First-principles data

tetragonal CoCuAl (space group I4mm) by PBE -> elastic stiffness coefficient c33 183.3 GPa, elastic stiffness coefficient c44 117.8 GPa, ν_H 0.297, longitudinal sound speed in the polycrystalline material 6.049 km s⁻¹, polycrystalline shear wave velocity 3.249 km s⁻¹, Debye temperature from elastic constants 472.0 K
rhombohedral TaAsBr (space group R3m), 2D form, thickness of 2 layers by PBE+D3(BJ) (remark: doubtful) -> workfunction 3.87 eV
monoclinic ordered GeS₀.₅Se₀.₅ (space group P2₁/m) by HSE06@PBE -> computed band gap E_g 1.52 eV; vs experiment: GeS0.5Se0.5 (alloy, Pnma): band gap = 1.28 eV (optical absorption)
tetragonal YSc₂InN₄ (space group I4/mmm) by r2SCAN (remark: doubtful: two programs disagree under PBEsol) -> reciprocal of the direction-averaged inverse hole effective mass 0.537 m_e
cubic K₂WBr₆ (space group Fm3̄m) by PBEsol (remark: doubtful) -> electronic DOS in a window of about ±0.4 eV centered on the Fermi energy 0.757 states/eV per atom
arsenopyrite (FeAsS), (010) slab, 11.2 Å thin film by r2SCAN (remark: doubtful) -> E_vac − E_VBM 4.90 eV
monoclinic ordered Ga₀.₂₅Al₀.₇₅As (space group Pm) by HSE06@PBE -> computed widest gap in the density of states around E_F 1.967 eV, computed HOMO-LUMO gap 1.967 eV; vs experiment: Ga0.25Al0.75As (alloy, F-43m): band gap = 2.0 eV (300 K, indirect, Schottky barrier photoresponse)
trigonal ScInAlN₃(112̄0) surface (space group P3m1), 4.7 Å thin film by PBEsol -> γ_surf 2.48 J/m2